Simulation summary

Compound  Symmetry  System  Functional  Remark  top zone-centre optical mode [cm^-1]  experiment
SZn  R3m  +4.5% equibiaxial strain in (0001), other strain components zero  HSE  without LO-TO splitting  316  unstrained SZn (F-43m): highest zone-centre phonon = 277 cm⁻¹ (Raman scattering at room temperature)
CsH5K2Na2  C2/m  -  r²SCAN  without LO-TO splitting  802  -
ScZr2Al  P4/mmm  -  SevenNet-l3i5 (machine-learned potential)  without LO-TO splitting  245  -
Bi2SSe  R3m  -  GGA-PBEsol  without LO-TO splitting  161  -
Hf2PSe2  R-3m  -  rVV10  without LO-TO splitting  354  -
Be2HgSSe2  Cmc21  -  GGA-PBEsol  without LO-TO splitting  541  -
CdHg3Se5Zn  Imm2  under an applied pressure of 8 GPa  GGA-PBEsol  without LO-TO splitting  252  -
BrIPb  R-3m  -2% isotropic strain within the (0001) plane  PET-OMAD-S+D3(BJ) (machine-learned potential)  without LO-TO splitting  142  -
C3HfZr2  P3m1  -0.8% isotropic strain within the (0001) plane  SevenNet-l3i5 (machine-learned potential)  without LO-TO splitting  572  -
AsIn3S3  Cm  uniaxial [001] strain of +4.5%  MACE-MPA-0+D3(BJ) (machine-learned potential)  without LO-TO splitting  327  -
Pb2Sn2HgS5  Cm  -0.75% biaxial strain in the (010) plane  HSE  without LO-TO splitting  348  -
Ba2CrO6Sb  Fm-3m  +1.5% isotropic strain within the (111) plane  r²SCAN  without LO-TO splitting  717  -